| Compound | Space group | System | Theory | Remark | Result | observed |
|---|---|---|---|---|---|---|
| antifluorite potassium hexachlororhenate | - | ε_[001] = -1.5%, uniaxial | GGA-PBEsol | not the ground state | max. atomic spin moment ms 2.292 μ_B; E_strain 0.363 meV/atom; tension-positive uniaxial stress -0.241 GPa | unstrained K2ReCl6 (Fm-3m): ordered moment = 2.6 μB (for Re, 4.2 K) |
| AgSnBi | P-43m | - | TM | - | mean density of states in a window of roughly ±0.4 eV centred on EF 0.515 states/eV per atom | - |
| BaLaPd2P2 | P-3m1 | -3.6% biaxial strain in the (0001) plane | r²SCAN | - | volume 21.7 Å^3/atom | - |
| tetragonal tungsten trioxide | P-42_1m | ε_[001] = -2.4%, uniaxial | r²SCAN | doubtful: the cell's symmetry or starting geometry may have kept it from a lower structure | volume 14.1 Å^3/atom | unstrained WO3 (P21/c): volume = 13.24 Å³/atom (diffraction) |
| rhombohedral InScZnO4 | R3m | - | GGA-PBEsol | - | formation energy from the elements -2.26 eV/atom | - |
| half-Heusler NbIrGe | F-43m | - | HSE | - | ν_VRH 0.314; longitudinal sound velocity vl (polycrystalline) 5.482 km/s; polycrystalline shear wave velocity 2.855 km/s; elastic-constant Debye temperature TD 365.2 K; mh* (harmonic average over directions) 0.614 m_e | - |
| tetragonal Ba2Al7Sn | P-4m2 | - | PET-OMat-S (machine-learned potential) | - | volume 24.8 Å^3/atom | - |
| monoclinic C7H8N2O2 | Cc | - | HSE06+D3 | - | computed energy gap 2.76 eV | optical gap = 2.49 eV (powder, diffuse reflectance) |
| RbLiH2Br2Cl2 | C2 | +1.2% uniaxial strain along [010] | r²SCAN | - | average electron effective mass 0.44 m_e | - |
| tetragonal ScZr4TiGe4 | P4/m | - | PET-OMat-S (machine-learned potential) | - | bulk modulus K 115 GPa | - |
| TaW7 | Cmmm | - | HSE | - | wavenumber of the lowest-lying optical phonon at the Brillouin zone centre (negative if imaginary) 149.2 cm-1 | - |
| rhombohedral NiCo2TiO6 | R3 | - | HSE | - | mh* (harmonic average over directions) 3.746 m_e; max. atomic spin moment ms 1.714 μ_B | - |
| rhombohedral Sr2ZrPbO6 | R3 | - | r²SCAN | doubtful | mh* (harmonic average over directions) 1.155 m_e | - |
| monoclinic C2H4N2Te2 | P2_1/c | - | HSE06+D3 | - | average electron effective mass 1.04 m_e | - |
| La3SeO3 | R-3 | - | SevenNet-l3i5 (machine-learned potential) | - | volume 22.6 Å^3/atom | - |
| orthorhombic TiRuNi3Al3 | Amm2 | ε_[100] = +1.6%, uniaxial | HSE | - | mean density of states in a window of roughly ±0.2 eV centred on EF 0.347 states/eV per atom | - |
| rhombohedral SnCd4Se4Te | R3m | ε_biax = +2.4% in the (0001) plane | GGA-PBEsol | - | volume 24.5 Å^3/atom | - |
| monoclinic AgGa2S3I | Cm | - | r²SCAN | doubtful | mh* (harmonic average over directions) 1.141 m_e | - |
| monoclinic Pt5S | C2/m | - | r²SCAN | - | bulk modulus K 213 GPa | - |
| hexagonal ordered Sn0.5Ge0.5 | P-6m2 | - | PET-OMat-S (machine-learned potential) | - | volume 30.0 Å^3/atom | - |
| monoclinic PbMgSSe | Cm | - | GGA-PBEsol | - | volume 23.0 Å^3/atom | - |
| monoclinic C4H7I2NS2 | Cc | under an applied pressure of 2.5 GPa | rVV10 | without LO-TO splitting | top zone-centre optical mode 3121 cm-1 | - |
| tetragonal Ta2Co3NiSi4 | P-4m2 | - | PET-OMat-S (machine-learned potential) | - | volume 12.8 Å^3/atom | - |
| tetragonal Ba2Ca2SbBiS | I4mm | - | MACE-MPA-0+D3(BJ) (machine-learned potential) | - | volume 34.9 Å^3/atom | - |
| cubic Cs2AgSbF6 | Fm-3m | - | r²SCAN | - | onset energy of strong light absorption (abs. coeff. 10/μm) 3.409 eV; reflectance R at λ = 589 nm 8.620 %; n(589 nm) 1.831; extinction coefficient k at 589 nm 0.000; n(193 nm) 1.510; extinction coefficient k at 193 nm 0.140 | - |
| O | P41212 | - | DFT-LDA | - | volume 15.4 Å^3/atom | - |
| rhombohedral Sc4AuCu2Zn | R-3m | - | GGA-PBEsol | without LO-TO splitting | top zone-centre optical mode 233 cm-1 | - |
| tetragonal Zn2GePbP4 | I-4 | - | r²SCAN | - | lattice constant a 5.585 Å; lattice parameter c 11.18 Å; crystal density 5.089 g cm⁻³; nearest-neighbor distance averaged over all atoms 2.385 Å | - |
| monoclinic Ti3Rh6Fe2Ir | C2/m | - | HSE | doubtful: the cell isn't fully relaxed | net magnetization 0.77 Bohr magnetons per atom | - |
| antiperovskite Ca3SnO | Pm-3m | -0.75% biaxial strain in the (110) plane | OFR2 | doubtful: the gap is so narrow that the bands may be crossed or inverted | computed energy gap 0.04 eV | - |
| hexagonal molybdenum phosphide | - | [11-20], [0001] shear strain component = +1.2% | r²SCAN | - | computed energy gap 0.00 eV | unstrained MoP (P-6m2): band gap = 0 eV (a metal, no gap) |
| RbTiSe2 | C2/c | - | r²SCAN | - | formation energy from the elements -1.44 eV/atom | - |